Simulation summary

MACE-MPA-0 (machine-learned potential) gives zeta-Ti4N3 (remark: doubtful: the cell is unstable against strain in DFT) a shear modulus (Hill average) of 90.10 GPa, a Young's modulus (Hill average) of 237.7 GPa, an elastic constant C11 of 426.6 GPa, an elastic constant C12 of 103.9 GPa, an elastic constant C13 of 120.1 GPa and an elastic constant C33 of 429.4 GPa.
MACE-MPA-0 (machine-learned potential) predicts that Al2 Ba2 O9 Sr1 Ti1 (#164) has a shear modulus (Hill average) of 79.46 GPa, a Young's modulus (Hill average) of 203.6 GPa, an elastic constant C11 of 267.8 GPa, an elastic constant C12 of 104.1 GPa, an elastic constant C13 of 96.75 GPa and an elastic constant C33 of 266.4 GPa.
SevenNet-0 (machine-learned potential) gives Ge3 O4 Se2 (#1) a shear modulus (Hill average) of 16.75 GPa, a Young's modulus (Hill average) of 41.42 GPa, a highest zone-centre vibration of the computed cell of 779.4 cm⁻¹, a Poisson's ratio (Hill average) of 0.236, a longitudinal speed of sound in a polycrystal of 3.404 km/s and a transverse speed of sound in a polycrystal of 2.001 km/s.
SevenNet-l3i5 (machine-learned potential) predicts that RhNi3 (I4/mmm) has a shear modulus (Hill average) of 77.07 GPa, a Young's modulus (Hill average) of 207.8 GPa, an elastic constant C11 of 280.2 GPa, an elastic constant C12 of 196.6 GPa, an elastic constant C13 of 195.0 GPa and an elastic constant C33 of 317.0 GPa.
PET-OMAD-S (machine-learned potential) predicts that ordered Si0.5Ge0.3Sn0.2 (#8) has a shear modulus (Hill average) of 35.98 GPa, a Young's modulus (Hill average) of 91.62 GPa, a Poisson's ratio (Hill average) of 0.273, a Vickers hardness (empirical estimate) of 5.434 GPa, a longitudinal speed of sound in a polycrystal of 5.209 km/s and a transverse speed of sound in a polycrystal of 2.911 km/s.
PET-OMat-S (machine-learned potential) gives Ni5Cu2 intermetallic (#12) a shear modulus (Hill average) of 80.54 GPa, a Young's modulus (Hill average) of 211.6 GPa, a highest zone-centre vibration of the computed cell of 274.2 cm⁻¹, a Poisson's ratio (Hill average) of 0.314, a longitudinal speed of sound in a polycrystal of 5.721 km/s and a transverse speed of sound in a polycrystal of 2.981 km/s.
MACE-MPA-0 (machine-learned potential) predicts that PbSnO3 (R3c) has a shear modulus (Hill average) of 57.99 GPa, a Young's modulus (Hill average) of 148.0 GPa, an elastic constant C11 of 215.9 GPa, an elastic constant C12 of 97.45 GPa, an elastic constant C13 of 54.62 GPa and an elastic constant C33 of 165.8 GPa.
PET-OMAD-S+D3(BJ) (machine-learned potential) predicts that Cd2 Mg2 S1 Te3 (#8) has a shear modulus (Hill average) of 12.43 GPa, a Young's modulus (Hill average) of 34.13 GPa, a Poisson's ratio (Hill average) of 0.372, a longitudinal speed of sound in a polycrystal of 3.571 km/s, a transverse speed of sound in a polycrystal of 1.609 km/s and an elastic Debye temperature of 174.4 K.
PET-OMat-S (machine-learned potential) gives ordered ScP0.2As0.8 (#71) a shear modulus (Hill average) of 52.33 GPa, a Young's modulus (Hill average) of 130.1 GPa, a highest zone-centre vibration of the computed cell of 300.2 cm⁻¹, a Poisson's ratio (Hill average) of 0.243, a longitudinal speed of sound in a polycrystal of 5.823 km/s and a transverse speed of sound in a polycrystal of 3.394 km/s.
MACE-MPA-0 (machine-learned potential) predicts that iron cobalt germanide (FeCo2Ge2) (#51) has a shear modulus (Hill average) of 57.06 GPa, a Young's modulus (Hill average) of 153.6 GPa, a Poisson's ratio (Hill average) of 0.346, a longitudinal speed of sound in a polycrystal of 5.423 km/s, a transverse speed of sound in a polycrystal of 2.632 km/s and an elastic Debye temperature of 375.8 K.
DFT-PBEsol predicts that Al5As3Se3 (Pmm2) has a shear modulus (Hill average) of 25.94 GPa, a Young's modulus (Hill average) of 66.02 GPa, a Poisson's ratio (Hill average) of 0.272, a longitudinal speed of sound in a polycrystal of 4.689 km/s, a transverse speed of sound in a polycrystal of 2.623 km/s and an elastic Debye temperature of 301.9 K.
PET-OMAD-S (machine-learned potential) predicts that In3LaY2Ga3 intermetallic (#38) has a shear modulus (Hill average) of 32.53 GPa, a Young's modulus (Hill average) of 83.48 GPa, a highest zone-centre vibration of the computed cell of 245.0 cm⁻¹, an energy of mixing from InYGa and InLaGa in the P-62m structure of 9.182 meV/atom, a Poisson's ratio (Hill average) of 0.283 and a longitudinal speed of sound in a polycrystal of 3.925 km/s.
PET-MAD-S 1.6 (machine-learned potential) predicts that hafnium sulfide (Hf2S) (#164) has a shear modulus (Hill average) of 79.41 GPa, a Young's modulus (Hill average) of 195.6 GPa, an elastic constant C11 of 219.4 GPa, an elastic constant C12 of 62.77 GPa, an elastic constant C13 of 78.36 GPa and an elastic constant C33 of 213.8 GPa.
PET-OMat-S (machine-learned potential) gives Co8Pt3 intermetallic (#12) a shear modulus (Hill average) of 90.22 GPa, a Young's modulus (Hill average) of 212.4 GPa, a Poisson's ratio (Hill average) of 0.177, a longitudinal speed of sound in a polycrystal of 4.207 km/s, a transverse speed of sound in a polycrystal of 2.634 km/s and an elastic Debye temperature of 374.5 K.
PET-MAD-S 1.6 (machine-learned potential) predicts that hafnium tantalum antimonide (Hf2Ta3Sb4) (#8) has a shear modulus (Hill average) of 50.70 GPa, a Young's modulus (Hill average) of 131.2 GPa, a highest zone-centre vibration of the computed cell of 207.8 cm⁻¹, an energy of mixing from Hf5Sb4 and Ta5Sb4 in the I4/m structure of 39.42 meV/atom, a Poisson's ratio (Hill average) of 0.293 and a longitudinal speed of sound in a polycrystal of 3.864 km/s.
SevenNet-0 (machine-learned potential) gives Bi4SeTe5 (C2/m) a shear modulus (Hill average) of 9.61 GPa, a Young's modulus (Hill average) of 24.88 GPa, a Poisson's ratio (Hill average) of 0.295, a longitudinal speed of sound in a polycrystal of 2.156 km/s, a transverse speed of sound in a polycrystal of 1.163 km/s and an elastic Debye temperature of 116.7 K.
PET-OMat-S (machine-learned potential) predicts that CaMg5AlGa (C2/c) has a shear modulus (Hill average) of 20.14 GPa, a Young's modulus (Hill average) of 51.22 GPa, a highest zone-centre vibration of the computed cell of 304.4 cm⁻¹, a Poisson's ratio (Hill average) of 0.272, a longitudinal speed of sound in a polycrystal of 5.319 km/s and a transverse speed of sound in a polycrystal of 2.977 km/s.
MACE-MPA-0 (machine-learned potential) gives As5 Ga4 In3 P2 (#8) a shear modulus (Hill average) of 27.82 GPa, a Young's modulus (Hill average) of 72.45 GPa, a highest zone-centre vibration of the computed cell of 332.8 cm⁻¹, a Poisson's ratio (Hill average) of 0.302, a Vickers hardness (empirical estimate) of 4.201 GPa and a longitudinal speed of sound in a polycrystal of 4.448 km/s.
PET-OMat-S (machine-learned potential) gives La1 Na2 S2 Te2 Y1 (#10) a shear modulus (Hill average) of 19.35 GPa, a Young's modulus (Hill average) of 48.07 GPa, a highest zone-centre vibration of the computed cell of 227.1 cm⁻¹, a Poisson's ratio (Hill average) of 0.242, a longitudinal speed of sound in a polycrystal of 3.713 km/s and a transverse speed of sound in a polycrystal of 2.166 km/s.
hybrid DFT (HSE06) predicts that Ba1 O6 Sb2 (#162) has a shear modulus (Hill average) of 44.69 GPa, a Young's modulus (Hill average) of 116.3 GPa, an elastic constant C11 of 221.6 GPa, an elastic constant C12 of 103.5 GPa, an elastic constant C13 of 49.23 GPa and an elastic constant C33 of 108.6 GPa.
DFT (r2SCAN) predicts that As1 Ge1 Mg1 Sb1 (#24) has a shear modulus (Hill average) of 24.62 GPa, a Young's modulus (Hill average) of 63.62 GPa, a Poisson's ratio (Hill average) of 0.292, a longitudinal speed of sound in a polycrystal of 4.376 km/s, a transverse speed of sound in a polycrystal of 2.372 km/s and an elastic Debye temperature of 259.9 K.
PET-MAD-S 1.6 (machine-learned potential) gives Sc6Cu5Zn intermetallic (#65) a shear modulus (Hill average) of 41.66 GPa, a Young's modulus (Hill average) of 106.7 GPa, a Poisson's ratio (Hill average) of 0.281, a longitudinal speed of sound in a polycrystal of 5.116 km/s, a transverse speed of sound in a polycrystal of 2.823 km/s and an elastic Debye temperature of 362.2 K.
SevenNet-l3i5+D3(BJ) (machine-learned potential) gives In8Te2Se3S3 (Cm) a shear modulus (Hill average) of 9.89 GPa, a Young's modulus (Hill average) of 26.22 GPa and a Poisson's ratio (Hill average) of 0.326.
DFT-PBEsol predicts that Na6H2Cl3F (Cm) has a shear modulus (Hill average) of 14.11 GPa, a Young's modulus (Hill average) of 35.56 GPa, a highest zone-centre vibration of the computed cell of 733.4 cm⁻¹, an energy of mixing from Na3HF2 and Na3HCl2 in the P-3m1 structure of 27.42 meV/atom, a Poisson's ratio (Hill average) of 0.260 and a longitudinal speed of sound in a polycrystal of 4.612 km/s.
PET-MAD-S 1.6 (machine-learned potential) predicts that BaMoO4 (P21/m) has a shear modulus (Hill average) of 15.86 GPa, a Young's modulus (Hill average) of 42.04 GPa, a Poisson's ratio (Hill average) of 0.326, a longitudinal speed of sound in a polycrystal of 3.582 km/s, a transverse speed of sound in a polycrystal of 1.822 km/s and an elastic Debye temperature of 235.4 K. Experimentally, BaMoO4 (I41/a) has a Debye temperature of 295 K (calorimetric, relaxation calorimetry at very low temperatures).
MACE-MPA-0 (machine-learned potential) predicts that Co2Ni5Pd intermetallic (#6) has a shear modulus (Hill average) of 96.73 GPa, a Young's modulus (Hill average) of 250.8 GPa, a highest zone-centre vibration of the computed cell of 290.6 cm⁻¹, an energy of mixing from CoNi3 and CoPd3 in the R-3m structure of 35.07 meV/atom, a Poisson's ratio (Hill average) of 0.296 and a longitudinal speed of sound in a polycrystal of 6.005 km/s.
MACE-MPA-0 (machine-learned potential) gives Pd2AsSe (P21/c) a shear modulus (Hill average) of 22.48 GPa, a Young's modulus (Hill average) of 61.87 GPa, a Poisson's ratio (Hill average) of 0.376, a longitudinal speed of sound in a polycrystal of 3.700 km/s, a transverse speed of sound in a polycrystal of 1.648 km/s and an elastic Debye temperature of 209.7 K.
MACE-MPA-0 (machine-learned potential) predicts that barium oxide (Ba4O3) (#215) has a shear modulus (Hill average) of 9.23 GPa, a Young's modulus (Hill average) of 24.40 GPa, an elastic constant C11 of 30.66 GPa, an elastic constant C12 of 18.86 GPa, an elastic constant C44 of 12.47 GPa and a Poisson's ratio (Hill average) of 0.322.
DFT (r2SCAN) predicts that ordered AlSb0.75P0.25 (#215) has a shear modulus (Hill average) of 36.23 GPa, a Young's modulus (Hill average) of 91.04 GPa, a highest zone-centre vibration of the computed cell of 363.3 cm⁻¹, an energy of mixing from AlP and AlSb in the F-43m structure of 52.44 meV/atom, a Poisson's ratio (Hill average) of 0.257 and a Vickers hardness (empirical estimate) of 5.470 GPa.
MACE-MPA-0+D3(BJ) (machine-learned potential) gives As1 B4 Ga2 In2 P7 (#1) a shear modulus (Hill average) of 39.15 GPa, a Young's modulus (Hill average) of 103.2 GPa, a highest zone-centre vibration of the computed cell of 508.1 cm⁻¹, an energy of mixing from InGaB2As4 and InGaB2P4 in the Cm structure of -1.718 meV/atom, a Poisson's ratio (Hill average) of 0.319 and a Vickers hardness (empirical estimate) of 5.912 GPa.
PET-OMAD-S (machine-learned potential) predicts that Ba3SrAu6 (Amm2) has a shear modulus (Hill average) of 13.89 GPa, a Young's modulus (Hill average) of 37.26 GPa, a highest zone-centre vibration of the computed cell of 134.4 cm⁻¹, an energy of mixing from Ba2Au3 and Sr2Au3 in the Cmcm structure of 14.90 meV/atom, a Poisson's ratio (Hill average) of 0.341 and a longitudinal speed of sound in a polycrystal of 2.433 km/s.
PET-OMat-S (machine-learned potential) predicts that MgLa2Co2 intermetallic (#127) has a shear modulus (Hill average) of 23.39 GPa, a Young's modulus (Hill average) of 60.58 GPa, an elastic constant C11 of 65.51 GPa, an elastic constant C12 of 40.17 GPa, an elastic constant C13 of 35.88 GPa and an elastic constant C33 of 92.28 GPa.